Crystal & Space group & Case & Method & Remark & Result & measured \\
\hline
Zn3BeTe4 & P-4m2 & - & AM05 & - & calculated lowest direct band-gap energy E_dir 1.638 eV & - \\
Al2CuNi & Imm2 & - & DFT (LDA) & - & calculated energy gap 0.00 eV & - \\
CrNb5 & Cmmm & under biaxial strain of +1% in the (001) plane & DFT-PBEsol & - & DOS within ~0.2 eV of E_F 1.283 states/eV per atom; energy relative to the unstrained structure 2.334 meV/atom; average in-plane normal stress (+ tensile, − compressive) 2.553 GPa & - \\
SnHgCd2Te4 & P1 & - & PET-OMat-S (machine-learned potential) & - & V/N 35.4 Å³/atom & - \\
Co3SmB2 & P6/mmm & - & PBEsol+SOC & - & DOS within ~0.2 eV of E_F 1.801 states/eV per atom; largest atomic spin magnetic moment 5.213 μ_B; maximum absolute local orbital moment 2.153 μ_B & - \\
NaLa2Se3 & P-3m1 & - & BLYP & - & V/N 30.6 Å³/atom & - \\
Sn2HfS5Se & Cm & under 1.5 GPa & rev-vdW-DF2 & - & m_h* (harmonic average over directions) 0.504 m_0 & - \\
BaMg2Si2O7 & C2/c & +3% biaxial strain in the (001) plane & DFT-PBEsol & - & energy relative to the unstrained structure 5.131 meV/atom; average in-plane normal stress (+ tensile, − compressive) 1.831 GPa & - \\
Pt5Ge & C2/m & - & DFT-PBEsol & - & calculated energy gap 0.00 eV & - \\
ordered Ga0.4Sc0.6N & C2/m & under biaxial strain of +1% in the (010) plane & DFT-PBEsol & - & calculated lowest direct band-gap energy E_dir 1.516 eV & - \\
ordered Hf0.25Zr0.75N & C2/m & -0.75% uniaxial deformation along [100] & DFT (LDA) & - & DOS within ~0.2 eV of E_F 0.315 states/eV per atom & - \\
TaRb2FrTe4 & I-42m & - & DFT-PBEsol & - & electron effective mass 0.76 m_0 & - \\
In2O3 & C2/m & - & DFT-PBEsol & - & V/N 12.3 Å³/atom & In2O3 (R-3c): volume = 12.61 Å³/atom (diffraction) \\
Sn4PbO9 & C2 & - & r2SCAN+rVV10 & - & V/N 15.4 Å³/atom & - \\
Sn2Au4Ba2SeS5Te2 & P1 & - & vdW-DF & doubtful & electron effective mass 0.59 m_0 & - \\
GaAlP2Te4Se4 & P1 & +1% axial strain along [100] at fixed cross-section & DFT-PBEsol & - & electron effective mass 0.62 m_0 & - \\